| Compound | Space group | Case | Functional | Volume [Å³/atom] | lab value |
|---|---|---|---|---|---|
| SnO2 | P3221 | - | MACE-MPA-0 (machine-learned potential) | 19 | SnO2 (P42/mnm): volume 11.91 Å³/atom (diffraction) |
| fcc Ir | Fm-3m | - | DFT (PBE) | 14 | volume 14.15 Å³/atom (diffraction) |
| hexagonal indium gallium arsenide (In2GaAs3) | P63mc, hexagonal | (0001) biaxial strain, ε = -1% | DFT-LDA | 25 | - |
| trigonal SSe3SnZr | P3m1, trigonal | (0001) biaxial strain, ε = +2% | CHGNet 0.3.0+D3(BJ) (machine-learned potential) | 24 | - |
| trigonal yttrium lanthanum aluminum oxide (YLaAl2O6) | P-3m1, trigonal | - | MACE-MPA-0 (machine-learned potential) | 13 | - |
| orthorhombic cobalt nickel silicide (Co3NiSi8) | Pmmm, orthorhombic | +4.5% [100] uniaxial strain | PET-OMat-S (machine-learned potential) | 13 | - |
| orthorhombic niobium molybdenum nitride (Nb7MoN8) | Pmm2, orthorhombic | (010) biaxial strain, ε = +1.6% | r2SCAN meta-GGA | 11 | - |
| rhombohedral barium scandium titanium oxide (BaSc2TiO6) | R32, rhombohedral | 5 GPa | DFT (PBE) | 13 | - |
| Sn4Si4C5Ge3 | P3m1 | +2.25% biaxial strain in the (10-10) plane | rev-vdW-DF2 | 18 | - |
| hexagonal zinc germanium dinitride (ZnGeN2) | P-6m2, hexagonal | - | optB86b-vdW | 13 | ZnGeN2 (Pna21): volume 11.40 Å³/atom (diffraction) |
| Mo6AgS8 | R-3 | -0.75% uniaxial strain along [1-100] | DFT (PBE) | 18 | - |
| PbSn4S5 | I4/mmm | - | PET-OMat-S (machine-learned potential) | 25 | - |